Calculated properties

Al4PNSb2 in P-4m2 | HSE | GH: 42.76 GPa | Young's modulus (Voigt–Reuss–Hill average): 108.8 GPa | C11: 150.5 GPa | C12: 45.64 GPa | C13: 56.49 GPa | C33: 104.6 GPa
In2Al5As4Bi3 in R3m, -1.6% uniaxial strain along [1-100] | HSE | atomic volume: 28.0 Å3/atom
Zr3PbO8 in C222 | GGA-PBEsol | electron effective mass: 1.69 m_e
Zr₃GaN in Cmcm, orthorhombic | vdW-DF-cx | near-Fermi-level density of states (DOS, window half-width ≈ 0.4 eV): 0.610 states/eV per atom
B₅N₂P₂As in I4̄m2, tetragonal, at 2.5 GPa | r²SCAN | frequency of the lowest Γ-point optical mode (negative values denote imaginary frequencies): 171.4 cm⁻¹
In₃AsO₄ in P6₃, hexagonal | SevenNet-0 (machine-learned potential) | formation energy from the elements: -1.10 eV/atom
CoGa2 in P4/mmm, +1% biaxial strain in the (110) plane | r²SCAN | bulk resistivity at room temperature: 9.8 μΩ cm
CaMnF₆ in R3̄, rhombohedral | SevenNet-l3i5 (machine-learned potential) (remark: without LO-TO splitting) | maximum zone-center phonon frequency (no LO-TO splitting): 594 cm⁻¹
Ga₄B₃P₇ in R3m, rhombohedral | GGA-PBEsol | B0: 106 GPa
BaInBO₃F₂ in P6₃/m, hexagonal | r²SCAN | formation energy from the elements: -2.93 eV/atom
Nb₄ZnC₂P in P6̄m2, hexagonal | optB86b-vdW | formation energy from the elements: -0.67 eV/atom
Cd₅OS₄ in I4̄m2, tetragonal | GGA-PBEsol | frequency of the lowest Γ-point optical mode (negative values denote imaginary frequencies): 37.27 cm⁻¹
Ag₅SnSb in P4/mmm, tetragonal | GGA-PBEsol (remark: without LO-TO splitting) | maximum zone-center phonon frequency (no LO-TO splitting): 159 cm⁻¹
SrZn₂F₆ in P3̄1m, trigonal, -2% uniaxial strain along [1-100] | GGA-PBEsol | strain energy per atom: 1.044 meV/atom | axial stress under uniaxial loading (tensile positive): -1.177 GPa
CaPtP in P6̄m2, hexagonal | RPA@r²SCAN | formation energy from the elements: -1.10 eV/atom
CoCN2 in P63/mmc, -1% biaxial strain in the (0001) plane | GGA-PBEsol | near-Fermi-level density of states (DOS, window half-width ≈ 0.2 eV): 0.355 states/eV per atom | strain energy per atom: 1.250 meV/atom | average in-plane stress (σxx + σyy)/2 (tensile > 0): -2.377 GPa
NaAlPb2O6 in R3 | HSE | formation energy from the elements: -1.47 eV/atom
wurtzite SiC, +2.4% shear strain between [11-20] and [1-100] | r²SCAN (remark: without LO-TO splitting) | maximum zone-center phonon frequency (no LO-TO splitting): 848 cm⁻¹; vs experiment: unstrained SiC (3C (zinc blende), F-43m): highest zone-centre phonon = 797.5 cm⁻¹ (292 K, FTIR reflectance)
Rb3NbO4 in I4/mmm | HSE | atomic volume: 18.4 Å3/atom
Ti6C in P-31m, on the lattice of Ti6N | GFN1-xTB (tight binding) | frequency of the lowest Γ-point optical mode (negative values denote imaginary frequencies): 168.2 cm⁻¹
alpha-SnS in Pnma, +1% biaxial strain in the (100) plane | DFT-LDA | strain energy per atom: 1.334 meV/atom | average in-plane stress (σxx + σyy)/2 (tensile > 0): 0.900 GPa
SrSiO₃ in Pm3̄m, cubic, at 10 GPa | PBEsol+D3 | atomic volume: 9.3 Å3/atom; vs experiment: SrSiO3 (C2/c) at ambient pressure: volume = 14.87 Å³/atom (293 K, diffraction)
Hf₂SnPtSe₈ in P3m1, trigonal | r²SCAN (remark: doubtful: it includes the strain energy of another functional's geometry) | formation energy from the elements: -1.00 eV/atom
In4PAs2Sb in P-4m2 | HSE | aggregate shear-wave velocity VS: 2.317 km s⁻¹ | Debye temperature (elastic): 249.4 K